Computed values

[MS2] YbB6 [Pm-3m]: enthalpy of formation = -0.41 eV atom⁻¹
[vdW-DF-cx] hexagonal CdS: enthalpy of formation = -0.62 eV atom⁻¹ [lab value: formation enthalpy = -161.9 kJ/mol, or -0.839 eV/atom (hexagonal)]
[rev-vdW-DF2] K2Mn(SO4)2·2H2O [P-1]: enthalpy of formation = -1.54 eV atom⁻¹ [lab value: K2Mn(SO4)2(H2O)2 (phase not stated): formation enthalpy = -743.7 kcal/mol (298 K)]
[PBEsol] cubic Laves phase MgCu2: enthalpy of formation = -0.13 eV atom⁻¹ [lab value: formation enthalpy = -33.55 kJ/mol, or -0.1159 eV/atom (calorimetry)]
[PBE] Rb2CO3 [P21/c]: enthalpy of formation = -1.74 eV atom⁻¹ [lab value: formation enthalpy = -1136 kJ/mol (298 K)]
[revPBE+D3] K3SmAs2S8 [C2/c]: enthalpy of formation = -0.97 eV atom⁻¹
[rev-vdW-DF2] GdRh [Pm-3m]: enthalpy of formation = -0.79 eV atom⁻¹ [lab value: formation enthalpy = -144.8 kJ/mol (powder, direct synthesis calorimetry)]
[HSE06] HgSO4 [Pmn21]: enthalpy of formation = -1.07 eV atom⁻¹ [lab value: formation enthalpy = -165.1 kcal/mol, or -1.193 eV/atom]
[vdW-DF3-opt2] marcasite-type RuP2 [Pnnm]: enthalpy of formation = -0.65 eV atom⁻¹
[SCAN] paramelaconite (Cu4O3): enthalpy of formation = -0.67 eV atom⁻¹
[MS2] Ba5In4Te4S7 [Imm2]: enthalpy of formation = -1.41 eV atom⁻¹
[HSEsol] RhGa3 [P42/mnm]: enthalpy of formation = -0.58 eV atom⁻¹ [lab value: formation enthalpy = -179 kJ/mol (by direct synthesis calorimetry)]
[optB86b-vdW] BiPS4 [Ibca]: enthalpy of formation = -0.34 eV atom⁻¹
[r²SCAN+D4] InSb2Se4Br [C2/m]: enthalpy of formation = -0.51 eV atom⁻¹
[r²SCAN] CdCl2 [R-3m]: enthalpy of formation = -1.37 eV atom⁻¹ [lab value: formation enthalpy = -391.5 kJ/mol (C19, 298.15 K)]
[r²SCAN] LuCo3 [R-3m]: enthalpy of formation = -0.16 eV atom⁻¹
[BEEF-vdW] Sn2Ta2O7 [Fd-3m]: enthalpy of formation = -2.24 eV atom⁻¹
[LDA] inverse spinel Fe2TiO4 [Imma]: enthalpy of formation = -2.04 eV atom⁻¹ [lab value: Fe2TiO4 (ulvospinel, Fd-3m): formation enthalpy = -1497.4 kJ/mol (298.15 K)]
[r²SCANh] rock-salt EuTe: enthalpy of formation = -2.04 eV atom⁻¹ [lab value: formation enthalpy = -389.9 kJ/mol]
[PBEsol] V5Ge3 [I4/mcm]: enthalpy of formation = -0.43 eV atom⁻¹ [lab value: formation enthalpy = -331.8 kJ/mol, or -0.4299 eV/atom (tetragonal, 298 K)]
[vdW-DF-cx] NdB4 [P4/mbm]: enthalpy of formation = -0.61 eV atom⁻¹ [lab value: formation enthalpy = -266 kJ/mol, or -0.552 eV per atom (give or take 0.016, at 298 K)]
[PBEsol] orthorhombic CrB: enthalpy of formation = -0.58 eV atom⁻¹ [lab value: formation enthalpy = -0.391 eV/atom (orthorhombic)]
[LAK] szomolnokite (FeSO4·H2O) [C2/c]: enthalpy of formation = -1.42 eV atom⁻¹ [lab value: formation enthalpy = -297.3 kcal/mol for FeSO4(H2O), or -1.432 eV/atom (szomolnokite)]
[HSEsol] LiCaAlF6 [P-31c]: enthalpy of formation = -3.77 eV atom⁻¹
[revPBE+D3] columbite-type NiNb2O6 (remark: D3 may have made this false): enthalpy of formation = -2.10 eV atom⁻¹
[RPA] L21 Ni2NbAl, geometry optimized with r2SCAN: enthalpy of formation = -0.42 eV atom⁻¹
[PBEsol] Ruddlesden-Popper Sr2TiO4 [I4/mmm]: enthalpy of formation = -3.16 eV atom⁻¹ [lab value: formation enthalpy = -2287.4 kJ/mol (298 K)]
[r²SCAN+rVV10] Sr2YNbO6 [P21/c]: enthalpy of formation = -3.45 eV atom⁻¹
[optB86b-vdW] Na2Ti2As2O [I4/mmm]: enthalpy of formation = -1.32 eV atom⁻¹
[PET-OMATPES (a learned potential that was trained on r²SCAN), at its own relaxed structure and not DFT's] portlandite (Ca(OH)2): enthalpy of formation = -2.00 eV atom⁻¹ [lab value: formation enthalpy = -986.59 kJ/mol (298 K)]
[PET-OMATPES (a learned potential that was trained on r²SCAN), at its own relaxed structure and not DFT's] eta-AuSn4 [Ccce]: enthalpy of formation = 0.04 eV atom⁻¹ [lab value: AuSn4 (phase not stated): formation enthalpy = -9.25 kcal/mol, or -0.0802 eV/atom (298.15 K)]
[revPBE] ZrTe3O8 [Ia-3]: enthalpy of formation = -1.48 eV atom⁻¹